{"formula": "rhombohedral Mg2AlNbO6", "sg": "R3, No. 146", "case": "R3 configuration, 46% heteroatomic pairs", "xc": "PET-OMat-S (machine-learned potential)", "atomic volume [Å3/atom]": 10.6}
{"formula": "orthorhombic FeCoPt2", "sg": "Cmmm, No. 65", "case": "sheared by +1.5% between the [001] and [010] axes", "xc": "r2SCAN", "calculated bandgap energy [eV]": 0.00}
{"formula": "rhombohedral KTiSe2", "sg": "R3m, No. 160", "xc": "AM05", "net spin moment [μB/atom]": 0.17}
{"formula": "ordered W0.5Mo0.5O3", "case": "atomically thin sheet, +0.75% in-plane biaxial strain", "xc": "HSE03", "calculated lowest direct bandgap [eV]": 3.275}
{"formula": "tetragonal SrPbTi2O6", "sg": "P4/mmm, No. 123", "measured": "Pb0.5Sr0.5TiO3 (alloy): optical gap = 3.55 eV (film)", "xc": "HSE06", "calculated bandgap energy [eV]": 3.23}
{"formula": "orthorhombic HfTiN", "sg": "Cmmm, No. 65", "case": "-1.2% strain applied along the [010] axis", "xc": "PBE", "N(E) within ~0.2 eV of E_F [states/eV per atom]": 0.456, "strain energy E_s [meV/atom]": 2.219, "σ (uniaxial, tension positive) [GPa]": -4.380}
{"formula": "monoclinic ordered W0.75Mo0.25O3", "sg": "Cm, No. 8", "case": "-1.2% strain applied along the [100] axis", "xc": "r2SCAN", "atomic volume [Å3/atom]": 14.0}
{"formula": "orthorhombic Hg2GeSe4", "sg": "Fmm2, No. 42", "measured": "Hg2GeSe4 (I-4): volume = 25.87 Å³/atom (150 K, diffraction)", "xc": "PET-OMAD-S (machine-learned potential)", "atomic volume [Å3/atom]": 27.7}
{"formula": "Sr2OBr2", "sg": "Cmmm", "xc": "r2SCAN", "lattice parameter a [Å]": 5.500, "b-axis lattice constant [Å]": 13.62, "c-axis length [Å]": 3.568, "density ρ [g/cm3]": 4.361, "mean nearest-neighbour (NN) spacing [Å]": 2.796}
{"formula": "rutile TiO2", "sg": "P42/mnm", "measured": "volume = 10.38 Å³/atom (diffraction)", "xc": "PET-MAD-S 1.6 (machine-learned potential)", "atomic volume [Å3/atom]": 10.4}
{"formula": "orthorhombic CuAl2O2S2", "sg": "Imma, No. 74", "xc": "PBEsol", "heat of formation [eV per atom]": -1.50}
{"formula": "tetragonal CSi3", "sg": "P-4m2, No. 115", "xc": "GFN1-xTB (tight binding)", "wavenumber of the lowest-lying optical phonon at the Brillouin zone centre (negative if imaginary) [cm^-1]": 182.0}
{"formula": "monoclinic ordered AgTa0.5Nb0.5O3", "sg": "C2/c, No. 15", "xc": "PBE", "m_e* [m₀]": 0.78}
{"formula": "hexagonal NbWO4", "sg": "P-6m2, No. 187", "xc": "PBE+rVV10L", "calculated bandgap energy [eV]": 0.00}
{"formula": "ordered HgGaS0.5Se1.5", "case": "atomically thin sheet, in the unit cell of In2Ga2SSe3", "xc": "PBE+D3(BJ)", "N(E) within ~0.2 eV of E_F [states/eV per atom]": 0.608}
{"formula": "B4 ZnO", "measured": "bulk modulus = 144.7 GPa (optical interferometry)", "xc": "PBEsol+D3", "bulk modulus K [GPa]": 169}